DFT results

Task: estimate the r2SCANh result for InSb-I.
Answer: calculated direct gap Eg,dir 0.581 eV
Measurements on InSb (F-43m) find a band gap of 0.18 eV (sphalerite, at Γ).

Q: What does PW91 give for rhombohedral GeTe?
A: The calculated direct gap Eg,dir is 0.766 eV.

Q: What does GW (G₀W₀@PBEsol) give for marcasite-type FeP₂ (space group Pnnm)?
A: The calculated direct gap Eg,dir is 0.934 eV.

Task: estimate the WC result for half-Heusler HfNiSn (space group F-43m).
Answer: calculated direct gap Eg,dir 1.092 eV

Q: What does GGA-PBEsol give for BaCu2Se2 (space group I4/mmm) (-1% biaxial strain in the (001) plane)?
A: The calculated direct gap Eg,dir is 0.277 eV.
When BaCu2Se2 (Pnma) is measured, the optical gap is 1.8 eV (roughly, at room temperature, by optical transmission and diffuse reflectance, on a polycrystal).

Q: What does PBEsol0 give for Ca2MgWO6 (space group Fm-3m)?
A: The calculated direct gap Eg,dir is 4.934 eV.

Task: estimate the HSE06@PBE result for B2AsSb (space group R3m) (+4.5% biaxial strain in the (11-20) plane).
Answer: calculated direct gap Eg,dir 1.473 eV

Task: estimate the PBE0@PBE result for trigonal CaCd₂As₂ (space group P-3m1).
Answer: calculated direct gap Eg,dir 1.638 eV

Task: estimate the r2SCAN0 result for trigonal AlB₂N₂P (space group P3m1).
Answer: calculated direct gap Eg,dir 3.302 eV

Task: estimate the GW (G₀W₀@PBEsol) result for LiZnN (space group F-43m) (at 5 GPa).
Answer: calculated direct gap Eg,dir 1.756 eV
In the lab, LiZnN (F-43m) at ambient pressure shows a band gap of 1.98 eV (photoacoustic spectroscopy).

Task: estimate the r²SCAN result for Cu2O (space group Pn-3m) (at 16 GPa).
Answer: calculated direct gap Eg,dir 1.024 eV
Experiment gives Cu2O (Pn-3m) at ambient pressure a band gap of 2.0 eV (0 K).

Q: What does GW (G₀W₀@PBE) give for diamond (C)?
A: The calculated direct gap Eg,dir is 7.376 eV.
Experiment gives it a smallest direct gap of 7.3 eV (diamond).